Calculated properties

In₃GaAl₂Sb₆ (Cm, monoclinic), Cm configuration, 67% heteroatomic pairs by DFT (r2SCAN) -> volume 32.1 Å³ per atom
C₄S₆ (P2₁/c, monoclinic), biaxially strained by -2% in the (010) plane by r2SCAN+D3(BJ) -> volume 18.9 Å³ per atom; vs measured: unstrained C4S6 (P21/c): volume 19.03 Å³/atom (293 K, diffraction)
AgIr₂Cu₂₁ (P2/m, monoclinic) by hybrid DFT (HSE06) -> density of states within about 0.4 eV of the Fermi level 0.319 states/eV per atom
oxammite (C₂H₁₀N₂O₅), at 8 GPa by TASK -> electron effective mass 1.80 electron masses
Rb₂KCu₃As₂ (R-3m, rhombohedral) by HSE12 -> calculated smallest direct gap 2.330 eV, median energy of the optical transitions 4.525 eV
CoPtCu₅ (R3m, rhombohedral), under biaxial strain of +2.4% in the (0001) plane, other dimensions fixed by SevenNet-l3i5 (machine-learned potential) -> energy relative to the unstrained cell 18.48 meV/atom, mean in-plane stress, positive in tension 9.176 GPa
WSi (P2₁3, cubic) by DFT (r2SCAN) -> lattice constant a 4.863 Å, density 12.24 g/cm³, mean distance to the nearest neighbour 2.433 Å
YCuPb (P6₃/mmc, hexagonal) by rev-vdW-DF2 -> density of states within about 0.2 eV of the Fermi level 0.349 states/eV per atom